DFT-r2SCAN run on wurtzite magnesium selenide (#186) finished: orientation-averaged phonon thermal conductivity at 300 K = 25.11 W/(m·K), lattice thermal conductivity perpendicular to the c axis at 300 K = 23.99 W/(m·K), lattice contribution to the c-axis thermal conductivity at 300 K = 27.34 W/(m·K), orientation-averaged phonon thermal conductivity at 300 K for isotopically pure material = 27.80 W/(m·K)
DFT-r2SCAN run on Ba₂HfO₄ (#139) finished: orientation-averaged phonon thermal conductivity at 300 K = 4.869 W/(m·K), lattice thermal conductivity perpendicular to the c axis at 300 K = 5.409 W/(m·K), lattice contribution to the c-axis thermal conductivity at 300 K = 3.788 W/(m·K), orientation-averaged phonon thermal conductivity at 300 K for isotopically pure material = 4.881 W/(m·K)
PET-OMAD-S (machine-learned potential) run on Zn2SeTe (P-4m2) finished: orientation-averaged phonon thermal conductivity at 300 K = 12.40 W/(m·K), lattice thermal conductivity perpendicular to the c axis at 300 K = 12.64 W/(m·K), lattice contribution to the c-axis thermal conductivity at 300 K = 11.91 W/(m·K), orientation-averaged phonon thermal conductivity at 300 K for isotopically pure material = 12.84 W/(m·K)
PET-OMat-S (machine-learned potential) run on ordered Ge₀.₂₅Si₀.₇₅O₂ (#47) finished: orientation-averaged phonon thermal conductivity at 300 K = 41.38 W/(m·K), orientation-averaged phonon thermal conductivity at 300 K for isotopically pure material = 42.59 W/(m·K)
PET-OMAD-S (machine-learned potential) run on AlBN₂ (#115), -1% (001) biaxial strain finished: orientation-averaged phonon thermal conductivity at 300 K = 127.3 W/(m·K), lattice thermal conductivity perpendicular to the c axis at 300 K = 148.6 W/(m·K), lattice contribution to the c-axis thermal conductivity at 300 K = 84.71 W/(m·K), orientation-averaged phonon thermal conductivity at 300 K for isotopically pure material = 130.6 W/(m·K)
PET-OMAD-S (machine-learned potential) run on Al4P3Sb (Amm2), -1.2% uniaxial strain along [100] finished: orientation-averaged phonon thermal conductivity at 300 K = 27.01 W/(m·K), orientation-averaged phonon thermal conductivity at 300 K for isotopically pure material = 27.32 W/(m·K)
DFT-PBEsol run on zinc-blende cadmium monosulfide finished: orientation-averaged phonon thermal conductivity at 300 K = 16.01 W/(m·K), orientation-averaged phonon thermal conductivity at 300 K for isotopically pure material = 16.88 W/(m·K); vs observed: CdS (P63mc): thermal conductivity 16 W/(m K) (300 K)
PET-MAD-S 1.6+D3(BJ) (machine-learned potential) run on BeSe (P-3m1) finished: orientation-averaged phonon thermal conductivity at 300 K = 37.12 W/(m·K), lattice thermal conductivity perpendicular to the c axis at 300 K = 54.32 W/(m·K), lattice contribution to the c-axis thermal conductivity at 300 K = 2.724 W/(m·K), orientation-averaged phonon thermal conductivity at 300 K for isotopically pure material = 43.59 W/(m·K)